DFT-r2SCAN run on Pb₂CrO₄ (I4₁/acd, No. 142) finished: maximum site-projected spin moment = 2.400 μ_B
DFT-PBEsol run on ordered Zr₀.₅Hf₀.₅O₂ (P2₁/c, No. 14), under uniaxial strain of -2.25% in the [001] direction finished: lattice parameter along the a axis = 5.780 Å, b lattice parameter = 4.914 Å, lattice parameter c = 5.685 Å, volumetric mass density = 7.382 g cm⁻³, ⟨dNN⟩ = 2.082 Å, shortest Hf–neighbor distance in the first coordination shell = 2.079 Å
DFT-PBEsol run on SrBiNO₂ (I4/mcm, No. 140), under 2.5 GPa pressure (remark: doubtful) finished: DOS near EF (about ±0.2 eV) = 0.349 states/eV per atom
MACE-MPA-0 (machine-learned potential) run on InAlPSb (Pmm2) finished: volume = 28 Å3/atom
DFT-PBE run on LiAgCl₂ (P4/mmm, No. 123) finished: direction-averaged hole mass mh (harmonic mean) = 0.660 m_e, Hill shear modulus = 10.91 GPa, Hill-averaged Young's modulus = 29.83 GPa, C11 = 52.45 GPa, C12 = 29.44 GPa
r2SCAN+rVV10 run on 1T-RhTe₂, (0001) in-plane biaxial strain of +2.4% finished: DOS near EF (about ±0.2 eV) = 0.538 states/eV per atom, average Fermi velocity = 6.280 10⁵ m/s, total energy per atom referenced to zero strain = 10.79 meV/atom, average in-plane stress (tensile positive) = 2.823 GPa
DFT-PBE run on TaN (P6̄m2, No. 187), at the lattice parameters of WN finished: DOS near EF (about ±0.2 eV) = 0.031 states/eV per atom
optB86b-vdW run on In₅GaSe₆, 2D sheet (remark: doubtful) finished: E_vac − E_VBM = 6.0 eV
MS2 run on ordered Ba₀.₅Sr₀.₅Cu₂O₂ (I4̄m2, No. 119) finished: theoretical bandgap = 1.6 eV
RPBE+D3 run on ordered Sn₀.₅Ge₀.₅Se₂ (P3̄m1, No. 164) (remark: doubtful: it includes the strain energy of another functional's geometry) finished: E_form = -0.2 eV per atom
DFT-PBEsol run on Ti₄Hf₄CN₇ (Amm2, No. 38) finished: E_form = -1.8 eV per atom
DFT-PBE run on CaCdO₂ (P4/mmm, No. 123), (001) in-plane biaxial strain of +2.4% (remark: without LO-TO splitting) finished: highest optical phonon frequency at Γ = 399 cm^-1
DFT-PBE run on B2 HfRu (Pm-3m) finished: K0 = 202 GPa
PBE+U run on Ba₂VO₃F (P4/nmm, No. 129) finished: magnetization M = 0.3 Bohr magnetons per atom
RPBE run on Ta₂O₅ (I4/mmm, No. 139) finished: volume = 19 Å3/atom; vs measured: Ta2O5 (Pmmm): volume = 12.73 Å³/atom (diffraction)
DFT (LDA) run on Ge2Ti2Te5 (P-3m1) (remark: doubtful: it includes the strain energy of another functional's geometry) finished: E_form = -0.4 eV per atom